First-principles data

[rigid-ion Morse (force field)] rutile tin dioxide, -1.5% (100) biaxial strain: volume per atom = 11.8 Å^3/atom; vs lab value: unstrained SnO2 (P42/mnm): volume = 11.91 Å³/atom (diffraction)
[DFT-r2SCAN] cubic AuIn2 [Fm-3m, No. 225], -1.5% (110) biaxial strain: volume per atom = 23.4 Å^3/atom; vs lab value: unstrained AuIn2 (Fm-3m): volume = 22.91 Å³/atom (diffraction)
[DFT-r2SCAN] rhombohedral Zr2Si3C2Ge3 [R3m, No. 160]: volume per atom = 18.1 Å^3/atom
[DFT-r2SCAN] triclinic Ti2Mo8AlNi [P-1, No. 2]: volume per atom = 15.2 Å^3/atom
[DFT-PBEsol] CsCl-type RhIn [Pm-3m, No. 221], +1% [111] uniaxial strain: volume per atom = 16.2 Å^3/atom; vs lab value: unstrained RhIn (Pm-3m): volume = 16.32 Å³/atom (diffraction)
[SCAN+rVV10] trigonal RaMgBiH [P3m1, No. 156]: volume per atom = 27.8 Å^3/atom
[DFT (LDA)] 2H-NbS2 [P63/mmc]: volume per atom = 17.6 Å^3/atom
[MACE-MPA-0 (machine-learned potential)] triclinic Li2ZnBr2I2 [P1, No. 1], +2% [010] uniaxial strain: volume per atom = 33.1 Å^3/atom
[SevenNet-l3i5 (machine-learned potential)] rhombohedral Y2ScAlO6 [R-3, No. 148], -0.8% [0001] uniaxial strain: volume per atom = 11.6 Å^3/atom
[SevenNet-0 (machine-learned potential)] tetragonal Be2SeS [P-4m2, No. 115]: volume per atom = 15.8 Å^3/atom
[rVV10] monoclinic C5H4Cl2OS2 [C2/c, No. 15]: volume per atom = 14.0 Å^3/atom
[DFT-r2SCAN] manganese metagermanate ilmenite, -1.5% (0001) biaxial strain: volume per atom = 10.3 Å^3/atom; vs lab value: unstrained MnGeO3 (Pbca): volume = 12.07 Å³/atom (diffraction)
[MACE-MPA-0 (machine-learned potential)] trigonal CrPtGa [P3m1, No. 156]: volume per atom = 14.6 Å^3/atom
[HSE06+D3] monoclinic GaAl2Te3 [C2/m, No. 12]: volume per atom = 31.5 Å^3/atom
[optB88-vdW] chloromagnesite (magnesium chloride): volume per atom = 22.6 Å^3/atom; vs lab value: volume = 21.88 Å³/atom (diffraction)
[DFT-r2SCAN] rhombohedral Co4PtRh3 [R3m, No. 160], at 5 gigapascals: volume per atom = 12.5 Å^3/atom
[DFT-HSE06] Al6MoO12 [R-3]: volume per atom = 9.0 Å^3/atom
[DFT-PBEsol] tetragonal Co2HfSi2 [I4/mmm, No. 139]: volume per atom = 13.0 Å^3/atom
[MEAM (force field)] monoclinic NiCu6 [C2/m, No. 12]: volume per atom = 11.7 Å^3/atom
[DFT-HSE06] tetragonal AgInGa5 [P4/mmm, No. 123]: volume per atom = 20.4 Å^3/atom
[DFT-PBEsol] cubic MnNbCo4 [F-43m, No. 216]: volume per atom = 11.7 Å^3/atom
[SevenNet-0 (machine-learned potential)] SrIr3Al2 [P6/mmm]: volume per atom = 18.2 Å^3/atom
[DFT-PBEsol] Zr3C2 [P4/mbm]: volume per atom = 13.2 Å^3/atom
[DFT-PBEsol] Rh5PtNi4 [P3m1], -3.6% uniaxial strain along [0001] (remark: doubtful): volume per atom = 12.5 Å^3/atom
[MACE-MPA-0 (machine-learned potential)] monoclinic NaHgSe [C2/m, No. 12] (remark: doubtful: it relaxed to a cell whose proportions differ from the given one's by over 8%): volume per atom = 32.4 Å^3/atom
[DFT-HSE06] cubic NaSrTiNbO6 [F-43m, No. 216]: volume per atom = 12.0 Å^3/atom
[PET-OMat-S (machine-learned potential)] monoclinic PtGe3SSe3 [Cm, No. 8]: volume per atom = 24.8 Å^3/atom
[DFT-r2SCAN] CuNiSnSe4 [Imma]: volume per atom = 21.1 Å^3/atom
[DFT-r2SCAN] monoclinic InGaAl2BAs5 [Cm, No. 8]: volume per atom = 21.8 Å^3/atom
[DFT-PBEsol] rhombohedral CdGaSbS [R3m, No. 160]: volume per atom = 26.7 Å^3/atom
[PET-MAD-S 1.6 (machine-learned potential)] cubic TiRuRhAl [F-43m, No. 216], -2.4% (110) biaxial strain: volume per atom = 13.5 Å^3/atom
[MACE-MPA-0 (machine-learned potential)] monoclinic BaGd2Se3 [C2/m, No. 12]: volume per atom = 28.4 Å^3/atom